Within vdW-DF2, the lithium copper sulfide LiCuS in P63/mmc, hexagonal is found to have a computed band gap Eg of 0.56 eV. Measurements on LiCuS (phase not stated) find an optical gap of 2.0 eV (indirect transition assumed, sputtered film, optical transmission and reflection).

Within HSE, LiMoOsAl intermetallic in F-43m, cubic (-2.4% biaxial strain in the (001) plane) is found to have a computed band gap Eg of 0.00 eV.

Within GGA-PBEsol, Li2TlPO4 in I-42m, tetragonal is found to have a computed band gap Eg of 3.33 eV.

Ga2AlP2As in Imm2, orthorhombic was studied in LMBJ, where its computed band gap Eg equals 2.27 eV.

Within r²SCAN, GaAlIn2SbAs3 in Pmm2 is found to have a computed band gap Eg of 0.57 eV.

Within DD-r2SCANH, MgSe in P42/mnm (+3.38% shear strain between [001] and [110]) is found to have a computed band gap Eg of 4.47 eV. Experimentally, unstrained MgSe (zincblende, F-43m) has a band gap of 4.0 eV.

Within HSE12s, the lanthanum hafnium zirconium germanide La2HfZrGe2 in C2/m, monoclinic is found to have a computed band gap Eg of 0.00 eV.

HfVS2Se2 in P2/m, monoclinic was studied in HSE06+D3(BJ), where its computed band gap Eg equals 0.00 eV.

the copper bismuth selenide Cu3BiSe4 in C2/m, monoclinic was studied in GGA-PBEsol, where its computed band gap Eg equals 0.00 eV.

CdBeZn2O4 in I-42m was studied in r²SCAN, where its computed band gap Eg equals 1.56 eV.

Within optB86b-vdW, BaNbNO2 in P4mm, tetragonal is found to have a computed band gap Eg of 1.50 eV. Experiment gives BaNbNO2 (alloy, Pm-3m) a band gap of 1.8 eV (optical absorption edge).

LiY2AuO2Te2 in P-4m2, tetragonal (+2.4% uniaxial strain along [100]) was studied in LDA, where its computed band gap Eg equals 0.56 eV.